Calculations on a two-dimensional (2D) nanosheet of WSeTe (Imm2) (thickness 1 layer) with r²SCAN+rVV10 yield a calculated electronic band gap of 1.3 eV. Calculations on NbSSe (P-3m1) with PBE yield a calculated electronic band gap of 0.0 eV. In the lab, bulk PbO (α-PbO litharge, tetragonal, P4/nmm) shows a band gap of 1.92 eV. Calculations on a two-dimensional (2D) nanosheet of lead(II) oxide (PbO) (P4/nmm) (N = 2 layers) with LDA yield a calculated electronic band gap of 1.8 eV. Measurements on bulk SiC (F-43m) find a band gap of 2.3 eV. Calculations on the (110) facet of 3C-silicon carbide (7.7 Å thick hydrogen-passivated film) with HSE06@PBE yield a calculated electronic band gap of 3.0 eV. With BLYP, we obtain for the (11-20) facet of GaAlAs2 (R3m) (8.0 Å thin film) a calculated electronic band gap of 1.3 eV. Calculations on a (100) film of Mn2AlSb (about 10 Å thick (on the ordered crystal's own axes), with Pb for the outermost Sb) with r2SCAN yield a calculated electronic band gap of 0.0 eV. With LDA, we obtain for a two-dimensional (2D) nanosheet of In2GaSeS3 (P3m1) (N = 2 layers) a calculated electronic band gap of 0.0 eV. Calculations on Cd8Zn4Se3S5Te4 (P1) with HSE06@PBE yield a calculated electronic band gap of 1.5 eV.